How well do first-principles methods describe Ag2Mn3(P2O7)2 (P-1)?

### Volume
| source | value | notes |
|---|---|---|
| expt. | 12.12 Å³/atom | diffraction |
| r²SCAN+U | 11.9 Å³/atom | calculated |